{"formula": "tetragonal molybdenum oxide MoO₂", "sg": "P4₂/mnm, no. 136", "case": "constrained to the VO₂ lattice", "observed": "MoO2 (monoclinic, P21/c): highest zone-centre phonon = 740 cm⁻¹ (film, Raman spectroscopy)", "xc": "DFT (r2SCAN)", "remark": "without LO-TO splitting", "highest zone-center phonon frequency [cm⁻¹]": 900}
{"formula": "tetragonal PdNiCuAl intermetallic", "sg": "I-4m2, no. 119", "xc": "DFT-PBEsol", "remark": "without LO-TO splitting", "highest zone-center phonon frequency [cm⁻¹]": 305}
{"formula": "AgAl3Sb2Te2", "sg": "P-4m2", "xc": "DFT (r2SCAN)", "remark": "without LO-TO splitting", "highest zone-center phonon frequency [cm⁻¹]": 345}
{"formula": "rhombohedral ordered AlP₀.₄As₀.₄Sb₀.₂", "sg": "R3m, no. 160", "case": "at 1.5 gigapascals", "xc": "DFT (r2SCAN)", "remark": "without LO-TO splitting", "highest zone-center phonon frequency [cm⁻¹]": 463}
{"formula": "rhombohedral strontium thorium bromide SrThBr₆", "sg": "R-3, no. 148", "xc": "PET-MAD-S 1.6 (machine-learned potential)", "remark": "without LO-TO splitting", "highest zone-center phonon frequency [cm⁻¹]": 185}
{"formula": "rhombohedral ordered Ba₀.₅Sr₀.₅Te", "sg": "R-3m, no. 166", "case": "uniaxial [11-20] strain of +3%", "xc": "optB86b-vdW", "remark": "without LO-TO splitting", "highest zone-center phonon frequency [cm⁻¹]": 131}
{"formula": "antiperovskite ZnNi₃C", "case": "under biaxial strain of +1.6% in the (001) plane, other dimensions fixed", "xc": "DFT (r2SCAN)", "remark": "without LO-TO splitting", "highest zone-center phonon frequency [cm⁻¹]": 605}
{"formula": "cubic ordered Rb₀.₅K₀.₅Cl", "sg": "Fm-3m, no. 225", "xc": "SOGGA", "remark": "without LO-TO splitting", "highest zone-center phonon frequency [cm⁻¹]": 132}